NiAs-type SnCu (P63/mmc) | PBE+SOC | density of states within about 0.2 eV of the Fermi energy 0.475 states/eV per atom
sellaite (MgF2), -2% [001] uniaxial strain | PBEsol | cell volume per atom 11 Å^3/atom [measured: unstrained MgF2 (P42/mnm): volume = 10.87 Å³/atom (diffraction)]
rock-salt NaF (Fm-3m), -2% [110] uniaxial strain | PBE | cell volume per atom 13 Å^3/atom [measured: unstrained NaF (Fm-3m): volume = 12.44 Å³/atom (303 K, diffraction)]
SrCd (Pm-3m) | RPBE | density of states within about 0.2 eV of the Fermi energy 0.670 states/eV per atom | Fermi velocity averaged over the Fermi surface 6.072 10⁵ m/s
ordered Sn0.5Si0.5O2 (I-4) | LDA | cell volume per atom 17 Å^3/atom
CsCl-type ZrRu, +1.5% (001) biaxial strain | PET-MAD-S 1.6 (machine-learned potential) (remark: without LO-TO splitting) | maximum zone-center phonon frequency (no LO-TO splitting) 161 1/cm
ScYGaN3 (P3m1) | PBE (remark: doubtful: it includes the strain energy of another functional's geometry) | ΔH_f -1.1 eV/atom
HgBeS2 (R3m) | LDA | computed E_g 0.8 eV
FeSi-type OsSi (P2_13) | PBEsol | bulk modulus 233 GPa
HfNi2Al (Fm-3m), in the HfPd2Al lattice | LDA | density of states within about 0.2 eV of the Fermi energy 0.771 states/eV per atom | Fermi velocity averaged over the Fermi surface 3.825 10⁵ m/s | maximum site-projected spin moment 0.000 μB
Hf2TiC2N (P3m1) | PBEsol | in-plane ρλ product 12.42 10⁻¹⁶ Ω m² | c-axis resistivity scaling figure of merit (ρ_0λ) 19.68 10⁻¹⁶ Ω m² | ν (Hill average) 0.198 | longitudinal sound speed in the polycrystalline material 6.912 km s⁻¹ | speed of sound (shear waves, polycrystal) 4.239 km s⁻¹ | Debye temperature derived from elastic moduli 621.6 K
NbCo2Al (P4/mmm) | MACE-MPA-0 (machine-learned potential) (remark: without LO-TO splitting) | maximum zone-center phonon frequency (no LO-TO splitting) 318 1/cm